Computed values

Q: What does DFT-PBE give for SnC3 (P-4m2, #115)?
A: The lattice parameter a is 2.982 angstrom, the c-axis lattice parameter is 4.666 angstrom, the mass density is 6.193 g cm⁻³, the average nearest-neighbor distance is 1.809 angstrom, the min. Sn–1NN distance is 2.118 angstrom and the maximum first-shell Sn–neighbour separation r_max is 2.118 angstrom.

Q: What does PET-OMAD-S (machine-learned potential) give for MgPb2Br6 (P-3m1, #164)?
A: The ΔEf is -1.10 eV per atom.

Task: estimate the DFT-PBEsol result for a 2D form of Cs2O.
Answer: electron affinity 1.06 eV

Task: estimate the PET-MAD-S 1.6 (machine-learned potential) result for BiAuNa4S4 (C2/m, #12) (-1.2% strain applied along the [010] axis).
Answer: total energy per atom referenced to zero strain 0.798 meV atom⁻¹ and uniaxial stress σ (positive in tension) -0.884 GPa

Task: estimate the PET-OMat-S (machine-learned potential) result for Pt2GeSi (Pmn2_1, #31).
Answer: ΔEf -0.56 eV per atom

Q: What does DFT-HSE06 give for a sheet of SnO (remark: doubtful: this k-mesh is coarse for a metal)?
A: The E_vac − E_VBM is 6.09 eV.

Q: What does PET-OMat-S (machine-learned potential) give for CrNb3Ti2N6 (Cm, #8)?
A: The lowest optical phonon frequency at Γ (imaginary shown as negative) is 48.98 cm⁻¹.

Q: What does DFT-PBEsol give for SiGe5N8 (Pm)?
A: The theoretical smallest direct gap is 2.099 eV.

Task: estimate the GFN1-xTB (tight binding) result for HfMo3S8 (P-6m2, #187) (remark: doubtful: it relaxed to a cell whose proportions differ from the given one's by over 8%).
Answer: elastic stiffness c33 77.37 GPa, elastic stiffness c44 6.39 GPa and Poisson's ratio (Hill) 0.326

Task: estimate the PET-OMat-S (machine-learned potential) result for WTiSi4 (Amm2, #38) (-2.4% isotropic strain within the (001) plane).
Answer: average volume per atom 13.9 Å^3/atom

Task: estimate the DFT-PBE result for Sr2MgWO6 (I4/m) (-2.4% biaxial strain in the (001) plane) (remark: doubtful).
Answer: electron effective mass 1.29 m₀

Q: What does DFT-PBE give for PdReAs (P-62m, #189)?
A: The average volume per atom is 15.1 Å^3/atom.

Q: What does vdW-DF-C09 give for CuCo (R-3m, #166)?
A: The electronic density of states near the Fermi level (within about 0.2 eV) is 1.032 states/eV per atom, the mean Fermi velocity ⟨vF⟩ is 3.268 10⁵ m/s, the electron spin polarization in an energy window around EF is -64.02 % and the largest local spin magnetic moment μ_spin is 1.445 Bohr magnetons.

Task: estimate the DFT-PBEsol result for a 2D form of NbAlAs2Br2 (isotropic in-plane strain of +1.6%) (remark: doubtful).
Answer: E_vac − E_VBM 5.60 eV

Q: What does PBE+U give for Fe3MnSnO7 (P6_3, #173)?
A: The lattice parameter a is 8.107 angstrom and the c-axis lattice parameter is 5.102 angstrom.

Q: What does DFT-PBE give for InSc3Y2Sb6 (Cm, #8)?
A: The electronic density of states near the Fermi level (within about 0.4 eV) is 0.377 states/eV per atom.

Q: What does DFT-r2SCAN give for omega-phase Ti (pressure: 8 GPa)?
A: The theoretical band gap Eg is 0.00 eV.
When Ti (P63/mmc) at ambient pressure is measured, the band gap is 0 eV (a metal, no gap).

Task: estimate the DFT-PBE result for Ti2LaKO6 (Pmm2, #25) (-1.2% strain applied along the [001] axis).
Answer: maximum first-shell Ti–neighbour separation r_max 2.100 angstrom and ⟨ε⊥⟩ 0.232 %

Q: What does DFT-PBEsol give for LiPd2Mn (Fm-3m, #225) (using the MnPd2Sb cell parameters)?
A: The average nearest-neighbor distance is 2.757 angstrom and the ⟨d⟩ from the Li site to its 8 NNs is 2.757 angstrom.

Task: estimate the DFT-PBE result for SnSiO4 (Cmmm, #65) (+1% isotropic strain within the (010) plane).
Answer: electron effective mass 0.24 m₀

Q: What does GFN1-xTB (tight binding) give for Ga4PAs2Sb (Amm2, #38)?
A: The average volume per atom is 24.8 Å^3/atom.

Q: What does DFT-PBE give for CdLi2SiO4 (C222_1, #20) (+0.5% strain applied along the [001] axis)?
A: The total energy per atom referenced to zero strain is 0.056 meV atom⁻¹ and the uniaxial stress σ (positive in tension) is 0.416 GPa.

Task: estimate the PBE0 result for Al3InN4 (Cm, #8) (using the GaAl3N4 cell parameters).
Answer: theoretical smallest direct gap 4.983 eV

Task: estimate the SevenNet-0 (machine-learned potential) result for GaInBAs3 (P3m1, #156).
Answer: elastic stiffness c44 17.67 GPa

Q: What does DFT-PBEsol give for CuW (P4/mmm, #123)?
A: The average volume per atom is 13.6 Å^3/atom.

Q: What does PET-OMAD-S (machine-learned potential) give for NiH (P4_2/mmc, #131)?
A: The lowest optical phonon frequency at Γ (imaginary shown as negative) is 26.75 cm⁻¹.

Task: estimate the HSE06@PBE result for a sheet of SnGe3Se4 (-1.6% biaxial strain in its plane) (remark: doubtful).
Answer: E_vac − E_VBM 4.38 eV

Q: What does DFT-PBEsol give for NbCrN2 (Pmm2) (-1.2% uniaxial strain along [001])?
A: The electronic density of states near the Fermi level (within about 0.2 eV) is 0.443 states/eV per atom, the mean Fermi velocity ⟨vF⟩ is 2.786 10⁵ m/s, the total energy per atom referenced to zero strain is 2.459 meV atom⁻¹ and the uniaxial stress σ (positive in tension) is -7.073 GPa.

Q: What does WC give for Pt3RuZr4Si4 (Pm, #6)?
A: The electronic density of states near the Fermi level (within about 0.4 eV) is 0.520 states/eV per atom.

Q: What does PBE+D3+U give for Zn2SeTe (P3m1, #156) (remark: without LO-TO splitting)?
A: The top zone-centre optical mode is 212 cm⁻¹.

Task: estimate the DFT-PBEsol result for Bi2Co2TiZr (P-4m2, #115) (remark: doubtful).
Answer: average high-frequency dielectric constant 21.36 and isotropically averaged refractive index n(λ → ∞) 4.622

Task: estimate the DFT-PBEsol result for PtCr2Se2Te4 (P3m1, #156).
Answer: magnetic moment 0.58 μ_B/atom